Calculated properties

formula	space group	theory	result	experiment
BaHfN2O8	P-3	MACE-MPA-0 (machine-learned potential)	lowest ω_opt(Γ) (< 0 if imaginary) 43.78 cm-1	-
Au5Al3	P4/mmm	MACE-MPA-0 (machine-learned potential)	lowest ω_opt(Γ) (< 0 if imaginary) 24.44 cm-1	-
AgCuCdSiS4	I-4	MACE-MPA-0 (machine-learned potential)	lowest ω_opt(Γ) (< 0 if imaginary) 41.51 cm-1	-
beta-cristobalite-type GeO2	I-42d	PBEsol	lowest ω_opt(Γ) (< 0 if imaginary) 140.3 cm-1; one-third of the trace of the high-frequency dielectric tensor 2.793; orientationally averaged refractive index in the long-wavelength limit 1.671; optical birefringence (extraordinary minus ordinary) 0.013	GeO2 (P42/mnm): electronic permittivity = 4.1 (in the basal plane); GeO2 (hexagonal, P3121): size of the birefringence = 0.04; GeO2 (phase not stated): refractive index = 2.016 (at 589 nm, 6-coordinate polymorph)